GGA-PBE gives Nb₃Ni in Pm3̄m, cubic a volume of 16.4 Å³/atom. DFT-LDA predicts that rock-salt PbTe in Fm-3m (at 2 GPa) has a volume of 30.9 Å³/atom. Experiment gives PbTe (Fm-3m) at ambient pressure a volume of 33.73 Å³/atom (diffraction). GGA-PBEsol predicts that rutile-type rhodium(IV) oxide has a volume of 10.2 Å³/atom. PET-OMAD-S (machine-learned potential) predicts that O₄PbSi in I4₁md, tetragonal has a volume of 11.0 Å³/atom.